DFT results

RbSb in P2_12_12_1
functional: B3LYP
volume per atom: 47 A^3/atom
lab value: volume 42.17 Å³/atom (diffraction)